NaSe (P63/mmc): calculated and measured properties

Lattice constant a: lab: 4.685 Å (X-ray rotation and powder photographs) | calculated: HSE06 hybrid DFT 4.685 Å; r2SCAN meta-GGA 4.652 Å; GGA-PBEsol 4.653 Å